compound	space group	system	functional	result	experiment
TaVN2	Imm2	-	DFT (PBEsol)	modulus of rigidity (Hill average) 253.7 GPa; polycrystalline Young's modulus (Hill) 614.9 GPa; VRH Poisson's ratio 0.212; isotropic aggregate VP 7.848 km s⁻¹; speed of sound (shear waves, polycrystal) 4.746 km s⁻¹; θD from elastic constants 735.5 K	-
2H-zinc sulphide	-	-1% biaxial strain in the (0001) plane	DFT (r2SCAN)	effective mass of electrons 0.20 m_e	unstrained ZnS (P63mc): electron mass 0.28 m_e (experimental value quoted from Madelung's 1992 compilation)
cubic barium stannate	Pm-3m	at 20 GPa	PET-OMAD-S (machine-learned potential)	isotropic aggregate VP 7.177 km s⁻¹; speed of sound (shear waves, polycrystal) 3.990 km s⁻¹; θD from elastic constants 567.9 K	BaSnO3 (cubic, Pm-3m) at ambient pressure: longitudinal speed of sound 6373 m/s (ceramic, about 95% dense, ultrasonic pulse-echo), transverse speed of sound 3814 m/s (ceramic, about 95% dense, ultrasonic pulse-echo), Debye temperature 522 K (ceramic, from elastic constants, about 95% dense, ultrasonic pulse-echo)
tetragonal WTaGe2Si2	P4/mmm	-	DFT (r2SCAN)	VRH Poisson's ratio 0.174; isotropic aggregate VP 6.186 km s⁻¹; speed of sound (shear waves, polycrystal) 3.887 km s⁻¹; θD from elastic constants 520.1 K	-